Simulation summary

formula, space group, case, theory, volume [Å³ per atom], measured
NbS₃Cl, P2/m, NM calculation, r2SCAN+rVV10, 23, -
Ga2S3, Cmc21, -, r²SCAN, 22, "Ga2S3 (Cc): volume = 21.34 Å³/atom (294 K, diffraction)"
KCu4Se3, P4/mmm, -, r²SCAN, 19, -
Ir₃NiLa₂, R-3m, -, r²SCAN, 18, -
CrB2, P63/mmc, -, r²SCAN, 8, CrB2 (P6/mmm): volume = 7.82 Å³/atom (diffraction)
Li2C2, P63/mmc, -, r2SCAN+rVV10, 12, Li2C2 (Immm): volume = 11.99 Å³/atom (diffraction)
ordered Hg₀.₂₅Cd₀.₇₅Se, P-4m2, -, r2SCAN+rVV10, 29, -
NO₃CBF₄, P-1, -, r2SCAN+rVV10, 13, -
In₂SeS₂, I4₁md, -, r2SCAN+rVV10, 30, -
PtSiS, P213, -, optB86b-vdW, 16, -
perovskite strontium cobaltite, -, -, r²SCAN, 11, volume = 11.23 Å³/atom (diffraction)
AuTlTe, Pbca, -, r²SCAN, 32, -
GdYCu2O4, P-3m1, -, r²SCAN, 16, -
Al₈Cd₅Mg₃Ac₄, P-4m2, -, r²SCAN, 25, -
Co4Pt5, I4/mmm, -, r²SCAN, 14, -
zirconium nitride bromide, R-3m, -, r²SCAN, 19, ZrNBr (Pmmn): volume = 21.37 Å³/atom (diffraction)
MoTiHfC₃, R-3m, -, r²SCAN, 11, -
V₂MgO₃, P-3m1, -, r2SCAN+U, 10, -
Au₂BaGeS₄, I222, -, r²SCAN, 25, -
MgTm₅SrS₈, Immm, -, r²SCAN, 22, -
NiLuSrH₅, P2₁/m, -, r²SCAN, 11, -
calcite-type iron borate, -, -, r2SCAN+U, 9, volume = 8.95 Å³/atom (diffraction)
V₂Ga₂PtTe₇, P6₃/mmc, -, r2SCAN+D4, 28, -
Au₃Ti, I4/mmm, -, PBEsol, 17, -
MgTe₉, C2, -, r2SCAN+rVV10, 33, -
ZnCaSbH, R-3m, -, r²SCAN, 21, -
Bi₃Li₄, Pmmm, -, vdW-DF3-opt2, 22, -
Bi4Ti4O13Se, I-4, -, r2SCAN+rVV10, 14, -
HfNbBi2, P4mm, -, r2SCAN+D4, 26, -
chalcopyrite zinc tin nitride, -, -, r²SCAN, 13, -
alpha-boron oxide, P3₁21, -, r²SCAN, 9, volume = 9.05 Å³/atom (diffraction)
Au₃PdH, P4/nmm, -, r²SCAN, 14, -